{"compound": "Ta2P", "space_group": "Pnnm, orthorhombic", "method": "r2SCAN+rVV10//rev-vdW-DF2", "remark": "not checked against measurements", "heat of formation (from solid Ta and black phosphorus) [eV atom⁻¹]": -0.83}
{"compound": "tungsten dioxydifluoride", "space_group": "Cmcm, orthorhombic", "method": "RPBE//rev-vdW-DF2", "remark": "not checked against measurements; has imaginary modes", "heat of formation (from solid W and O₂ gas and F₂ gas) [eV atom⁻¹]": -2.32}
{"compound": "MoI4", "space_group": "Cmc21", "method": "RPBE//rev-vdW-DF2", "remark": "not checked against measurements; open d shells are described poorly without a U", "heat of formation (from solid Mo and I₂ gas) [eV atom⁻¹]": -0.12}
{"compound": "TiSi2", "space_group": "Fddd", "method": "PBEsol on rescaled r2SCAN geometries", "heat of formation [eV atom⁻¹]": -0.67, "expt.": "formation enthalpy = -171 kJ/mol, or -0.591 eV/atom (solute-solvent drop calorimetry)"}
{"compound": "Pt2Si3", "space_group": "P63/mmc, hexagonal", "method": "r2SCAN+rVV10//rev-vdW-DF2", "remark": "has imaginary modes", "heat of formation [eV atom⁻¹]": -0.52}
{"compound": "tantalum monophosphide", "space_group": "I41md, tetragonal", "method": "optB88-vdW//rev-vdW-DF2", "remark": "not checked against measurements", "heat of formation (from solid Ta and black phosphorus) [eV atom⁻¹]": -0.93}
{"compound": "rock salt vanadium(IV) carbide", "method": "rev-vdW-DF2", "remark": "not checked against measurements", "heat of formation [eV atom⁻¹]": -0.52, "expt.": "formation enthalpy = -100.9 kJ/mol (298 K)"}
{"compound": "delta3-molybdenum mononitride", "method": "RPBE//rev-vdW-DF2", "remark": "not checked against measurements", "heat of formation [eV atom⁻¹]": -0.22, "expt.": "MoN (phase not stated): formation enthalpy = -70 kJ/mol"}
{"compound": "W2N", "space_group": "R-3m", "method": "optB88-vdW//rev-vdW-DF2", "remark": "not checked against measurements", "heat of formation [eV atom⁻¹]": -0.27, "expt.": "W2N (face-centred cubic, Fm-3m): formation enthalpy = -17.2 kcal/mol"}
{"compound": "Ti5Si3", "space_group": "P63/mcm", "method": "RPBE//rev-vdW-DF2", "heat of formation [eV atom⁻¹]": -0.75, "expt.": "formation enthalpy = -577.8 kJ/mol (hexagonal)"}
{"compound": "Nb3Br8", "space_group": "R-3m", "method": "rev-vdW-DF2", "remark": "not checked against measurements; open d shells are described poorly without a U", "heat of formation (from solid Nb and Br₂ gas) [eV atom⁻¹]": -1.19}
{"compound": "Mo3P", "space_group": "I-42m", "method": "RPBE//rev-vdW-DF2", "remark": "not checked against measurements", "heat of formation (from solid Mo and black phosphorus) [eV atom⁻¹]": -0.35}